As measured, unstrained Ti (P63/mmc) has a volume of 17.66 Å³/atom (diffraction). α-Ti (space group P6₃/mmc) (-3.6% (0001) biaxial strain) was studied in GFN1-xTB (tight binding), where its average volume per atom equals 18 Å3/atom.
Within DFT (PBE), 211 MAX phase Nb₂AlC is found to have an average volume per atom of 15 Å3/atom.
Hf2TiSi3 (space group P-3m1) was studied in PET-MAD-S 1.6 (machine-learned potential), where its average volume per atom equals 18 Å3/atom.
When Co2P (Pnma) is measured, the volume is 10.92 Å³/atom (diffraction). Within DFT (PBE), Co₂P (space group Fm3̄m) is found to have an average volume per atom of 11 Å3/atom.
Within vdW-DF2, NbMo (space group Pm-3m) (1 + 1 superlattice) is found to have an average volume per atom of 18 Å3/atom.
Within DFT (PBEsol), CuNiAl₃ (space group P3m1) is found to have an average volume per atom of 14 Å3/atom.
As measured, ZnTe (F-43m) at ambient pressure has a volume of 28.22 Å³/atom (diffraction). Within PET-OMAD-S (machine-learned potential), sphalerite ZnTe (pressurized to 1.5 GPa) is found to have an average volume per atom of 27 Å3/atom.
Within Stillinger-Weber (force field), CdHgSe₂ (space group P4̄m2) is found to have an average volume per atom of 28 Å3/atom.